Computed values

| Crystal | Symmetry | Case | Functional | Result | experimental value |
|---|---|---|---|---|---|
| HfTiMo2Si4 | Pmm2 | at 6 GPa | WC | theoretical bandgap energy 0.00 eV | - |
| PuCl3 | P6_3/mmc | - | r2SCAN meta-GGA | cell volume per atom 23.3 Å³/atom | PuCl3 (P63/m): volume 24.99 Å³/atom (diffraction) |
| SbF3 | P6_3/mmc | - | GGA-PBEsol | cell volume per atom 12.0 Å³/atom | SbF3 (Ama2): volume 16.76 Å³/atom (diffraction) |
| TaAu | P4/mmm | - | HSE06 hybrid DFT | θ_D^el 279.2 K | - |